First-principles data

According to HSE06 hybrid DFT, Pb substituting for V in TiVO3 (space group R3c) (12.5% Pb) (remark: not the ground state) has a calculated largest energy gap near the Fermi level of 0.924 eV, a calculated HOMO-LUMO gap of 0.924 eV, a net magnetic moment of the simulation cell (spin only) of 21 μ_B and a max. atomic spin moment ms of 2.470 μ_B.
As measured, WSSe (P3m1) has an optical gap of 1.9 eV (film, 1 layer, 0 K, photoluminescence). At the PBE0@PBE level, a neutral S vacancy in WSSe (space group P-3m1) (24-atom cell) shows a calculated largest energy gap near the Fermi level of 1.570 eV and a calculated HOMO-LUMO gap of 1.570 eV.
At the HSE06 hybrid DFT level, the neutral germanium self-interstitial (Geᵢ) in tetragonal Ba₂ZnGe₂O₇ (space group No. 113) (24-atom simulation cell) shows a calculated largest energy gap near the Fermi level of 3.282 eV and a calculated HOMO-LUMO gap of 3.282 eV.
According to DFT (PBEsol), Pd substituting for Ti (site 1 of 2) in ZrTi3O8 (space group Cmmm) (1 in 6) (remark: doubtful) has a calculated largest energy gap near the Fermi level of 0.678 eV.